Calculated properties

orthorhombic IrF4 [Fdd2]
functional: PET-OMat-S (machine-learned potential)
V/N: 13.8 Å³ per atom

ZrNb3CN3 [P3m1]
functional: PET-OMat-S (machine-learned potential)
V/N: 11.3 Å³ per atom

tetragonal ZrHfSiGeO8 [I-4m2]
functional: GGA-PBEsol
V/N: 11.2 Å³ per atom

TaRhCu4 [F-43m]
functional: rev-vdW-DF2
V/N: 12.7 Å³ per atom

orthorhombic AuPt [Cmmm]
functional: EAM (force field)
V/N: 16.3 Å³ per atom

orthorhombic AlMnGe [Pnma]
functional: GGA-PBEsol
V/N: 12.9 Å³ per atom
experimental value: AlMnGe (P4/nmm): volume = 15.15 Å³/atom (diffraction)

orthorhombic Bi4TiHf3 [Pmmn]
functional: rVV10
V/N: 27.3 Å³ per atom

orthorhombic FeIrZr [Imma]
functional: MACE-MPA-0 (machine-learned potential)
V/N: 16.0 Å³ per atom

monoclinic La3NTeSe [P21/m]
functional: GGA-PBEsol
V/N: 29.5 Å³ per atom

Sr3PbCu2O4F4 [Amm2]
functional: SevenNet-l3i5 (machine-learned potential)
V/N: 15.0 Å³ per atom

tetragonal PbAgCs2Br6 [I4/m]
functional: vdW-DF3-opt1
V/N: 34.5 Å³ per atom

cubic BiCdCu [F-43m]
functional: MS-PBEl
V/N: 22.3 Å³ per atom

orthorhombic Al2InSb3 [Imm2]
functional: PET-OMat-S (machine-learned potential)
V/N: 32.2 Å³ per atom

monoclinic ZnSr2NP [P21/m]
functional: GGA-PBEsol
V/N: 21.2 Å³ per atom

monoclinic SnVSe4 [C2/m]
functional: r²SCAN+D3(BJ)
V/N: 23.2 Å³ per atom

triclinic CuSc2LuO6 [P-1]
functional: GGA-PBEsol
V/N: 11.2 Å³ per atom

rhombohedral Ni8LaCa2Sr [R3m]
functional: GGA-PBEsol
V/N: 15.3 Å³ per atom

monoclinic Ag2Li3Lu [C2/m]
functional: HSE06 hybrid DFT
V/N: 19.7 Å³ per atom

monoclinic AlInS3 [C2/m]
functional: rVV10
V/N: 23.7 Å³ per atom

CsCl-type InPd
functional: r2SCAN meta-GGA
V/N: 17.4 Å³ per atom

rhombohedral BiCd2SbO6 [R3]
functional: r2SCAN meta-GGA
V/N: 13.7 Å³ per atom

zinc-blende BeSe [F-43m]
functional: SCAN
V/N: 17.1 Å³ per atom

orthorhombic SnZn5Ca5Li [Imm2]
functional: SG4
V/N: 22.8 Å³ per atom

trigonal Cu6NiCo [P3m1]
functional: SevenNet-l3i5 (machine-learned potential)
V/N: 11.6 Å³ per atom

FeCoPt4Ni2 [I4/mmm]
functional: MACE-MPA-0 (machine-learned potential)
V/N: 13.6 Å³ per atom

tetragonal TlCo2Se2 [I4/mmm]
functional: GGA-PBEsol
V/N: 18.8 Å³ per atom
experimental value: volume = 19.73 Å³/atom (diffraction)

MoNi2Zn [P4/mmm]
functional: GGA-PBEsol
V/N: 12.1 Å³ per atom

tetragonal NiRh4Hf3 [P4/mmm]
functional: MACE-MPA-0 (machine-learned potential)
V/N: 16.1 Å³ per atom

orthorhombic Sn2Hg2Sr3 [Immm]
functional: GGA-PBEsol
V/N: 31.3 Å³ per atom

SrCa3Sn2O8 [Amm2]
functional: r2SCAN meta-GGA
V/N: 14.1 Å³ per atom

monoclinic Zn4S3Te [Cm]
functional: GGA-PBEsol
V/N: 21.2 Å³ per atom

tetragonal La5PSe4 [I4/mmm]
functional: r2SCAN meta-GGA
V/N: 28.3 Å³ per atom